First-principles data

crystal  space group  system  method  result  observed
Mn2SbO2(AsO4)  Pnma  -  HSE06  formation energy -1.61 eV atom⁻¹  -
chalcopyrite copper gallium sulfide  -  -  an optimally tuned hybrid (PBE-based, with a spin-orbit correction)  calculated optimally tuned hybrid-functional separation between the lowest direct gap and the fundamental gap 0.00 eV  -
Cu3PS4  Pmn21  -  r2SCAN  formation energy -0.37 eV atom⁻¹  -
SiTeS  No. 12  -  r2SCAN  volume 33.3 Å³/atom  -
Sc2FeRh5B2(111) surface  No. 127  -  r2SCAN  surface formation energy 2.36 J/m2  -
dinickel germanide(210) surface  No. 62  no spin  r2SCAN  surface formation energy 1.46 J/m2  -
Cs2LiAlF6  P-3m1  -  r2SCAN  formation energy -3.46 eV atom⁻¹  -
MgCo2Mn2O8  Imm2  -  r²SCAN+U  formation energy -1.79 eV atom⁻¹  -
Sb16Se21S3  P-1  -  HSE06  calculated band gap 1.47 eV  -
lithium chromate(V)  No. 31  -  spin-polarised G0W0@HSE06 (with r²SCAN+U's spin-orbit coupling added)  conduction-band-edge exchange splitting ΔEex (G₀W₀/HSE06 + SOC) 0.70 eV; HSE06+G0W0 band gap with spin-orbit coupling 3.21 eV; E(lowest empty d) − E_CBM (G₀W₀/HSE06 + SOC) 0.00 eV  -
Ti4SiC2  Cmcm  -  isotropic Eliashberg theory in r²SCAN  Tc (iso. Eliashberg, r2SCAN) 0.0 K  -
Ga4SbAs3  No. 215  -  r²SCAN, at 300 K with vibrations  equilibrium volume at room temperature (r2SCAN + phonons) 24.39 Å³/atom  -
Mn4Co3  R-3  (40-41) surface  r2SCAN  surface formation energy 2.38 J/m2  -
SiPN3  P21  -  diffusion Monte Carlo on cohesion (with LDA's fixed nodes, against r²SCAN)  ΔE_coh (DMC − DFT) 0.01 eV atom⁻¹  -
HfMnAl  No. 74  double counting: fixed, bands: pbesol, kelvin: 600  PBEsol+DMFT at 600 K with a fixed double counting, paramagnetic  PM-state E_gap (DMFT) 0.0 eV; DMFT quasiparticle mass enhancement m*/mb 2.99; linear specific-heat coefficient γ (DMFT, per f.u.) 26.1 mJ/(mol K²); maximum single-axis long-lived local moment of the paramagnetic phase from DMFT 1.92 μ_B; maximum DMFT instantaneous local moment √⟨m_z²⟩ 2.70 μ_B  -
In2Te2Se  No. 9  -  r²SCAN+rVV10  volume 33.9 Å³/atom  -
cubic strontium manganite  -  -  PBEsol+DMFT at 600 K  magnetic-ion PDOS normalized to the total DOS at the poorer DMFT gap edge (0 when the gap is absent or determined by a wide band) 61 %  -
Ra3La(CN2)2F5  No. 8  -  HSE06  magnetic moment 0.00 Bohr magnetons per atom  -
Na4B2O5  C2/c  -  diffusion Monte Carlo on cohesion (with LDA's fixed nodes, against r²SCAN)  ΔE_coh (DMC − DFT) 0.00 eV atom⁻¹  -
rock-salt calcium sulfide  -  -  derived from diffusion Monte Carlo on cohesion (with LDA's fixed nodes) and from the RPA on formation and cohesion (on r²SCAN's orbitals)  cohesive-energy deficit in the random-phase approximation (RPA) 0.24 eV atom⁻¹  -
EuGa4(112) surface  No. 139  -  r2SCAN  surface formation energy 0.69 J/m2  -
V2SiO4  No. 227  -  r²SCAN+U  volume 10.0 Å³/atom  -
Mg2InPN4  No. 31  -  derived from the RPA on the volume (on r²SCAN's orbitals)  RPA mass density 4.367 g/cm^3  -
Fe4Ni3  No. 139  -  PBEsol+DMFT at 600 K with a fixed double counting  magnetic-ion PDOS normalized to the total DOS at the poorer DMFT gap edge (0 when the gap is absent or determined by a wide band) 0.00 %  -
Ba8V7O22  No. 166  -  HSE06  calculated smallest valence-to-conduction band separation at the same k-point 0.74 eV  -
Ni5(SeO3)4Br2  No. 2  -  r²SCAN+U  volume 14.7 Å³/atom  volume = 14.56 Å³/atom (293 K, diffraction)
Sc3MgC4(100) surface  No. 71  -  r2SCAN  work function φ 3.01 eV  -
half-Heusler yttrium platinum bismuthide  -  -  r2SCAN  volume 25.1 Å³/atom  -
LiIn  Fd-3m  -  r²SCAN+rVV10  crystal density 5.16 g/cm^3; cohesive energy 2.48 eV atom⁻¹; density of states at the Fermi energy 0.154 per eV per atom  density = 5.158 g/cm³ (single crystal, 293 K)
MnIr2(130) surface  No. 63  -  r2SCAN  surface formation energy 2.31 J/m2  -
Mn6FeZnN2  No. 123  -  r2SCAN  shear modulus of elasticity 86 GPa; Young's modulus (Y) 213 GPa  -
Ti3Pd5  No. 123  -  r2SCAN  crystal density 9.14 g/cm^3; energy relative to competing phases -2 meV per atom; cohesive energy 4.95 eV atom⁻¹; density of states at the Fermi energy 0.57 per eV per atom  -